Calculated properties

Formula  Symmetry  Method  Static dielectric constant  lab value
AgCuZnSiTe4  I-4  r2SCAN and r2SCAN+rVV10  12.7  -
LiCa2SiN3  P21/c  r²SCAN  15.2  -
manganese scandium chromium oxide MnSc2CrO6  P2_1/c  r2SCAN+U and HSE06  17.2  -
Cu2SiSe2S  Cmc2_1  r²SCAN  11.0  -
YRhO3  Pnma  r²SCAN  17.3  -
Ba2LaNbO6  C2/m  r²SCAN  47.8  static permittivity 45 (Hakki-Coleman resonator)
magnesium orthotellurate  R3  r²SCAN  9.0  -
columbite-type zinc metavanadate  -  r²SCAN  26.6  ZnV2O6 (C2/m): static permittivity 14.6 (polycrystal, microwave dielectric measurement)
Ca2ZrMoO6  P21/c  r2SCAN+U and HSE06  26.2  -
GaSiS3  P-31m  r2SCAN and r2SCAN+rVV10  14.0  -
barium iridium niobium oxide Ba4Ir3NbO12  R-3m  r²SCAN  26.1  -
CaMn4O6  P21  r2SCAN+U and HSE06  18.1  -
silver copper scandium fluoride AgCuScF6  C2/c  r2SCAN and HSE06  7.2  -
Ca2InSbO6  P2_1/c  r²SCAN  15.9  -
Ag2CdSnSe2S2  Fmm2  r2SCAN and r2SCAN+rVV10  11.2  -
MgGa2GeN4  I-42m  r²SCAN  9.3  -
copper zirconium selenide Cu2ZrSe3  C2/m  r²SCAN  16.0  -
silver copper fluoride AgCuF3  P-1  r2SCAN and HSE06  7.8  -
CaTi3O7  Pnma  r²SCAN  10.0  -
indium aluminum antimonide InAl2Sb3  Cc  r2SCAN and r2SCAN+rVV10  12.9  -
barium chromium tin oxide Ba2CrSnO6  I4/mmm  r2SCAN+U and PBEsol+U  28.9  -
CrSnO4  C2/m  r2SCAN+U and HSE06  23.9  -
gadolinium manganese oxide GdMn2O5  Pbam  r2SCAN+U and HSE06  13.8  -
NaPrTe2  Fd-3m  r2SCAN and r2SCAN+rVV10  15.6  -
calcium manganese tin oxide CaMn2SnO6  R3  r2SCAN+U and HSE06  14.1  -
In2TeSe2  I4_1md  r2SCAN and r2SCAN+rVV10  8.8  -
copper nickel oxide CuNi3O4  Cmmm  r2SCAN+U and HSE06  13.2  -
Sn4(C2O4)(PO4)2  P21/c  r²SCAN  13.4  -
barium manganese oxide Ba2MnO3  C2/c  r2SCAN+U and HSE06  18.1  -
SnGe2O6  C2/c  r²SCAN  7.9  -
barium manganese platinum oxide Ba3Mn2PtO9  R-3m  r2SCAN+U and HSE06  19.9  -
thulium oxysulfide  P-3m1  r²SCAN  12.8  -